First-principles data

When BiO2 (space group P42/mnm) (+2.4% uniaxial strain along [001]) is calculated with LDA, the electronic DOS in a window of about ±0.2 eV centered on the Fermi energy is 0.372 states/eV per atom.
We ran GFN1-xTB (tight binding) on In3P2As (space group P3m1) (remark: without LO-TO splitting) and found that its maximum zone-center phonon frequency (no LO-TO splitting) is 337 cm^-1.
We ran GGA-PBE on PbFCl-type LaOI (space group P4/nmm) (remark: doubtful) and found that its m_h* (harmonic average over directions) is 0.769 m₀.
When Pb3Se2Te (space group P-6m2) is calculated with PET-MAD-S 1.6 (machine-learned potential), the heat of formation is -0.47 eV per atom.
We ran GGA-PBEsol on Zn2Pb3SeTe4 (space group C2/m) ([100] axis strained by +1.6%, remaining dimensions unchanged) and found that its E_strain is 0.558 meV per atom and its uniaxial stress (tension positive) is 0.365 GPa.
When W3Mo (space group Fm-3m) (using the Nb3Mo cell parameters) is calculated with MACE-MPA-0 (machine-learned potential), the lowest q = 0 optical phonon frequency ν_opt (minus sign if imaginary) is 123.9 cm^-1.
We ran PET-MAD-S 1.6 (machine-learned potential) on InSc4N5 (space group C2/m) (-0.5% axial strain in the [010] direction) and found that its E_strain is 0.337 meV per atom and its uniaxial stress (tension positive) is -1.852 GPa.
Measurements on VC (Fm-3m) find a volume of 9.14 Å³/atom (diffraction). We ran LDA on rocksalt VC (space group Fm-3m) and found that its V/N is 8.6 Å³/atom.
When CoNiSi4 (space group R-3m) (+3% biaxial strain in the (0001) plane) is calculated with vdW-DF-cx, the V/N is 13.5 Å³/atom.
We ran GGA-PBE on NiCoGe2 (space group Pmc2_1) (under biaxial strain of +1% in the (100) plane) and found that its first-shell Ni bond distance (max.) is 2.893 Å and its strain perpendicular to the (100) plane is -1.586 %.
We ran HSE06@PBE on LuRbSe2 (space group R-3m) (+6.75% shear deformation between [11-20] and [1-100]) and found that its calculated energy band gap is 2.71 eV.
When HfCdCu2O4 (space group C2/m) (under biaxial strain of +3% in the (001) plane) is calculated with MACE-MPA-0 (machine-learned potential), the V/N is 15.1 Å³/atom.
We ran GGA-PBEsol on Zn2InAl3O8 (space group R-3m) and found that its V/N is 10.3 Å³/atom.
When trigonal K2GeF6 (+1.5% axial strain in the [0001] direction) is calculated with HSE06@PBE, the calculated energy band gap is 8.44 eV.
We ran GGA-PBEsol on Cd2SSe (space group P3m1) (+1.5% uniaxial strain along [11-20]) and found that its m_h* (harmonic average over directions) is 0.227 m₀, its E_strain is 0.778 meV per atom and its uniaxial stress (tension positive) is 0.684 GPa.
We ran GGA-PBEsol on TiZr3HfN5 (space group Cm) (+1.2% axial strain in the [001] direction) and found that its electronic DOS in a window of about ±0.2 eV centered on the Fermi energy is 0.362 states/eV per atom, its E_strain is 1.635 meV per atom and its uniaxial stress (tension positive) is 3.961 GPa.
When NiPt3Ge2Si2 (space group Pm) (under biaxial strain of +3% in the (001) plane) is calculated with PET-OMat-S (machine-learned potential), the E_strain is 17.32 meV per atom and the avg. in-plane stress (+ = tension) is 5.664 GPa.
When Si5GeP8 (space group Pm) is calculated with GGA-PBE (remark: without LO-TO splitting), the maximum zone-center phonon frequency (no LO-TO splitting) is 528 cm^-1.
We ran PET-OMat-S (machine-learned potential) on hcp Cd (space group P6_3/mmc) (remark: without LO-TO splitting) and found that its maximum zone-center phonon frequency (no LO-TO splitting) is 101 cm^-1.
We ran r²SCAN on Co2SSb2O (space group Pm) (under biaxial strain of +1.5% in the (010) plane) (remark: doubtful) and found that its electronic DOS in a window of about ±0.2 eV centered on the Fermi energy is 0.149 states/eV per atom.
We ran AM05 on a free-standing 2D crystal of Mo2S3Se (remark: doubtful) and found that its E_vac − E_CBM is 3.89 eV.
When NbTaFe2O8 (space group Imm2) is calculated with PET-OMat-S (machine-learned potential) (remark: not the ground state; without LO-TO splitting), the maximum zone-center phonon frequency (no LO-TO splitting) is 805 cm^-1.
We ran SCAN on SnSi11 (space group C222) (at a pressure of 6 GPa) and found that its electronic DOS in a window of about ±0.4 eV centered on the Fermi energy is 0.333 states/eV per atom.
We ran GGA-PBE on HgCuAuI4 (space group P222) and found that its heat of formation is -0.30 eV per atom.